How well do first-principles methods describe C16H12Ag2N8 (P-1)?

Volume: calculated: r²SCAN+rVV10 11.12 Å³/atom | lab: 12.02 Å³/atom (295 K, diffraction)